- cubic BaSnO$_3$ (Pm$\bar{3}$m, #221), started as R3m: DFT-PBEsol volume 14.1 A^3/atom [experiment: volume 13.87 Å³/atom (diffraction)]
- barium titanium ruthenium oxide Ba$_2$TiRuO$_6$ (Fm$\bar{3}$m, #225): DFT-PBE volume 13.0 A^3/atom
- lithium tungsten oxide Li$_4$WO$_4$ (I4/m, #87), -0.5% uniaxial strain along [100]: PET-OMat-S (machine-learned potential) volume 10.7 A^3/atom
- Rb$_2$Na$_2$PBr (P4mm, #99): PET-MAD-S 1.6 (machine-learned potential) volume 32.8 A^3/atom
- InAlP2 (P3m1), +1% uniaxial strain along [1-100]: SevenNet-l3i5 (machine-learned potential) volume 23.6 A^3/atom
- gamma-P$_3$N$_5$ (Imm2, #44), +1.2% biaxial strain in the (001) plane: PBEsol+D3(BJ) volume 9.2 A^3/atom [experiment: unstrained P3N5 (Imm2): volume 9.25 Å³/atom (diffraction)]
- gallium aluminum oxide GaAlO$_3$ (R$\bar{3}$, #148), -1% uniaxial strain along [11-20]: DFT-PBE volume 9.3 A^3/atom
- lutetium indium tantalum oxide LuInTa$_2$O$_8$ (P2, #3), +3% biaxial strain in the (001) plane: DFT-PBEsol volume 12.7 A^3/atom